First-principles data

| Compound | Space group | System | Functional | Remark | Volume per atom [A^3/atom] | lab value |
|---|---|---|---|---|---|---|
| triclinic AuCsSe2O8 | #2 | - | MACE-MPA-0+D3(BJ) (machine-learned potential) | - | 18.5 | - |
| V2Fe | P-3m1 | at 2.5 GPa | HSE06 hybrid DFT | - | 11.7 | - |
| BaCaN4 | C2 | - | DFT (PBEsol) | - | 15.0 | - |
| rhombohedral NbNa7O6 | #146 | - | r2SCAN+D3(BJ)-ATM | - | 12.8 | - |
| MgZn3TeS2Se | Amm2 | - | r2SCAN meta-GGA | - | 23.3 | - |
| MgZnCdO3 | P1 | - | MACE-MPA-0 (machine-learned potential) | - | 13.7 | - |
| rhombohedral AgCl3 | #166 | - | vdW-DF-cx | doubtful: it relaxed to a cell whose proportions differ from the given one's by over 8% | 24.5 | - |
| BaSbAsO6 | P312 | at 4 GPa | DFT (PBEsol) | - | 14.2 | - |
| MgF2 | Pa-3 | at 4 GPa | DFT-LDA | - | 9.3 | MgF2 (P42/mnm) at ambient pressure: volume 10.87 Å³/atom (diffraction) |
| cubic Pd7Sb | #225 | - | MACE-MPA-0 (machine-learned potential) | - | 16.0 | - |
| monoclinic Hg2MgSe3 | #8 | - | WC | - | 28.3 | - |
| hexagonal Ti2ZrHf3N6 | #187 | - | MS-PBEl | - | 11.0 | - |
| trigonal In6N4PAs | #156 | - | PET-OMAD-S (machine-learned potential) | - | 18.8 | - |
| Mg2CdZn3Te6 | P3m1 | +0.8% biaxial strain in the (0001) plane | DFT (PBEsol) | - | 31.0 | - |
| monoclinic Ag4C2SO5 | #6 | - | DFT (PBEsol) | - | 13.7 | - |
| cubic SnV3N | #221 | - | HSE12s | - | 12.5 | - |
| InAl6N7 | R3m | - | r2SCAN meta-GGA | - | 11.1 | - |
| rhombohedral BiAlZn2O6 | #146 | - | HSE06 hybrid DFT | - | 10.8 | - |
| trigonal Sc3C2 | #164 | pressure: 15 GPa | rev-vdW-DF2 | - | 13.1 | - |
| monoclinic MgSe2 | #12 | - | PET-OMat-S (machine-learned potential) | - | 25.2 | - |
| tetragonal Ti2AuAs3 | #115 | - | DFT (PBEsol) | - | 16.9 | - |
| hexagonal Ga3Rh2CuSc3 | #189 | - | PET-OMAD-S (machine-learned potential) | - | 16.1 | - |
| LaCoGa5 | P4/mmm | - | MACE-MPA-0 (machine-learned potential) | - | 18.9 | - |
| monoclinic Au3AgLi4O4 | #12 | - | SevenNet-l3i5 (machine-learned potential) | - | 13.1 | - |
| orthorhombic Hg2MgS3 | #36 | - | BLYP | - | 27.1 | - |
| orthorhombic Pb2Cs2I2Cl3Br | #38 | - | PET-OMat-S (machine-learned potential) | - | 41.6 | - |
| trigonal CuMg2Pt3 | #164 | - | DFT (PBEsol) | - | 14.9 | - |
| trigonal Zn2MgSe3 | #156 | - | DFT (PBEsol) | - | 23.5 | - |
| rhombohedral TaLaBa2O6 | #148 | - | DFT (PBEsol) | - | 15.9 | - |
| Zr4SbC2As | P-6m2 | - | HSE06 hybrid DFT | - | 17.0 | - |
| rhombohedral AlCdSbSe | #160 | (0001) plane strained biaxially by -1% | PBEsol+D3(BJ) | - | 27.2 | - |
| D022 vanadium trialuminide | - | (110) plane strained biaxially by +1% | r2SCAN meta-GGA | - | 14.7 | - |